PrFeSb3 (Pbcm): theory against experiment

### Volume
| source | value | notes |
|---|---|---|
| r²SCAN | 25.18 Å³/atom | calculated |
| lab | 23.92 Å³/atom | 298 K, diffraction |